PBE run on magnesium phosphide Mg3P2 (P-3m1), (0001)-plane biaxial strain: +0.5% finished: strain-induced change in total energy = -0.803 meV per atom, mean in-plane stress σ_∥ (positive = tensile) = 0.604 GPa
EAM (force field) run on B2 MgAg (Pm-3m), +3% biaxial strain in the (001) plane finished: strain-induced change in total energy = -0.027 meV per atom, mean in-plane stress σ_∥ (positive = tensile) = 0.162 GPa
SevenNet-l3i5 (machine-learned potential) run on lutetium tantalum oxide LuTaO4 (P-4m2) finished: mean atomic volume = 11.2 Å³/atom [expt.: LuTaO4 (P2/c): volume 11.92 Å³/atom (diffraction)]
PET-OMat-S (machine-learned potential) run on barium iron niobium oxide Ba2FeNbO6 (P4/mmm) (remark: not the ground state) finished: elastic modulus C44 = 93.01 GPa, Poisson's ratio ν_H in the Hill approximation = 0.239, polycrystalline P-wave velocity = 6.436 km s⁻¹, polycrystalline transverse sound velocity = 3.767 km s⁻¹, Debye temperature Θ_D from the average sound velocity = 516.2 K
SevenNet-0 (machine-learned potential) run on ordered Ta1.6Nb0.4Ge (C2/m) finished: min. optical phonon freq. at Γ (imag. as negative) = 37.53 1/cm
LDA run on ZrCl3 (P63/mcm), -3.6% biaxial strain in the (10-10) plane, other dimensions held finished: strain-induced change in total energy = 17.21 meV per atom, mean in-plane stress σ_∥ (positive = tensile) = -3.776 GPa
PBE run on intermetallic Pd2Ga (P-62m) (remark: doubtful: it includes the strain energy of another functional's geometry) finished: E_form = -0.57 eV per atom [expt.: Pd2Ga (Pnma): formation enthalpy -193.2 kJ/mol (powder, direct synthesis calorimetry)]
r²SCAN run on chalcopyrite As2CdGe finished: mean atomic volume = 25.3 Å³/atom
PBEsol run on intermetallic Co2NiCu (Pmm2) finished: net magnetic moment μ = 0.95 μB/atom
r²SCAN run on L12 Au3Cu finished: mean atomic volume = 16.1 Å³/atom [expt.: volume 15.58 Å³/atom (diffraction)]
HSE06 run on Zr2HfTiO8 (P1), +1% biaxial strain in the (100) plane finished: calculated energy band gap = 4.57 eV
SCAN run on AlLaO6SnTi (F-43m), +2% strain along [111], no Poisson relaxation (remark: doubtful) finished: harmonic mean of the directional hole effective masses = 0.989 m₀
PET-OMAD-S (machine-learned potential) run on potassium niobium oxide KNbO3 (P4mm), -2.25% axial strain in the [110] direction finished: strain-induced change in total energy = 4.977 meV per atom, applied uniaxial stress (σ > 0 for tension) = -5.469 GPa
PET-OMAD-S (machine-learned potential) run on Tc2Al (I4/mmm) finished: min. optical phonon freq. at Γ (imag. as negative) = 261.0 1/cm
PET-OMat-S+D3(BJ) (machine-learned potential) run on B2NP (P-6m2) finished: E_form = 0.15 eV per atom
HSE06 run on ordered PbS0.5Se0.5 (P4/mmm) finished: calculated min. direct gap = 0.808 eV [expt.: PbS0.5Se0.5 (alloy, Fm-3m): band gap 0.33 eV (300 K)]
vdW-DF-cx run on ZrGeO4 (P4/nbm) finished: electron effective mass m* = 1.00 m₀
HSE06 run on WMoS4 (P-3m1) finished: calculated min. direct gap = 2.057 eV [expt.: Mo0.5W0.5S2 (alloy, 2H, P63/mmc): smallest direct gap 1.94 eV (80 K, reflectance spectroscopy)]
GFN1-xTB (tight binding) run on 4H-Ge, (10-10)-plane biaxial strain: +1.5% (remark: without LO-TO splitting) finished: highest-frequency Γ mode without LO–TO splitting = 226 1/cm [expt.: unstrained Ge (diamond, Fd-3m): highest zone-centre phonon 300.7 cm⁻¹ (single crystal, 298 K, Raman scattering)]
PBEsol run on wurtzite MgTe (P63mc), -2% biaxial strain in the (11-20) plane finished: static ε_r = 7.9 [expt.: unstrained MgTe (β, wurtzite, P63mc): static permittivity 6.1]
PBEsol run on ordered Ge0.25Si0.75O2 (P3), (0001)-plane biaxial strain: -1.2% finished: calculated energy band gap = 4.72 eV
GLLB-SC run on copper titanium sulfide Cu4TiS4 (I-42m) finished: harmonic mean of the directional hole effective masses = 1.211 m₀
PET-OMAD-S (machine-learned potential) run on GeNiPdSi (Pmn21) finished: mean atomic volume = 13.9 Å³/atom
optB88-vdW run on HfTiO4 (C2), +2% biaxial strain in the (001) plane finished: mean atomic volume = 13.2 Å³/atom